Calculated properties

| Compound | Space group | expt. | Functional | Remark | Formation enthalpy [eV atom⁻¹] |
|---|---|---|---|---|---|
| tetragonal KYIrO4 | I4mm, tetragonal | - | PBEsol | - | -1.85 |
| monoclinic SnSi3C2Ge2 | Pm, monoclinic | - | PBEsol | - | 0.21 |
| InCuGa2O4 | P-6m2 | - | PW91 | doubtful: it includes the strain energy of another functional's geometry | -1.43 |
| trigonal ZrSn2SiO8 | P3m1, trigonal | - | r²SCAN | doubtful: it includes the strain energy of another functional's geometry | -2.22 |
| Na2TaNbN4 | C2/m | - | PET-OMat-S (machine-learned potential) | - | -0.87 |
| BeZn2Se3 | Immm | - | PBEsol | - | -0.36 |
| CoAl4 | R-3m | CoAl4 (phase not stated): formation enthalpy = -38.5 kcal/mol (298 K) | SevenNet-0 (machine-learned potential) | - | -0.15 |
| cubic Na2KBiF6 | Fm-3m, cubic | - | PBE | - | -2.37 |
| tetragonal MoAs | I41md, tetragonal | - | r²SCAN | - | -0.24 |
| tetragonal Ni5Mg4Ga | P4/m, tetragonal | - | PBE | - | -0.23 |
| Nb2W2S3Se5 | P3m1 | - | optB86b-vdW | doubtful: it includes the strain energy of another functional's geometry | -0.82 |
| trigonal In4Te2SeS | P3m1, trigonal | - | vdW-DF-C09 | - | -0.40 |
| KLa2VO6 | C2/m | - | PBE+U | - | -3.19 |
| V3Mn3Pb2 | Pm | - | revPBE | doubtful: it includes the strain energy of another functional's geometry | 0.32 |
| cubic Li2IrIn | F-43m, cubic | - | PET-OMAD-S (machine-learned potential) | - | -0.25 |
| monoclinic Bi3V3N8 | Pm, monoclinic | - | r²SCAN+D3(BJ) | doubtful: it includes the strain energy of another functional's geometry | -0.10 |
| tetragonal BaSrZrSnO6 | P42/mmc, tetragonal | - | SevenNet-0+D3(BJ) (machine-learned potential) | - | -2.87 |
| orthorhombic RhCo7 | Fmmm, orthorhombic | - | PBEsol | - | 0.05 |
| orthorhombic SnZrGe2O8 | Pmm2, orthorhombic | - | LDA | doubtful: it includes the strain energy of another functional's geometry | -2.29 |
| tetragonal HfGeSi2O8 | I-4m2, tetragonal | - | WC | - | -2.62 |
| trigonal PbGe2ZrTe5 | P3m1, trigonal | - | rev-vdW-DF2 | - | -0.38 |
| rhombohedral perovskite KNbO3 | - | KNbO3 (orthorhombic perovskite, Amm2): formation enthalpy = -1336 kJ/mol (powder, 298 K, oxide melt solution calorimetry with thermochemical cycle) | MACE-MPA-0+D3(BJ) (machine-learned potential) | - | -2.66 |
| trigonal Ga3PAs2 | P3m1, trigonal | - | PBE | - | -0.36 |
| monoclinic BiSe2 | C2/m, monoclinic | - | PET-MAD-S 1.6 (machine-learned potential) | doubtful: it includes the strain energy of another functional's geometry | -0.32 |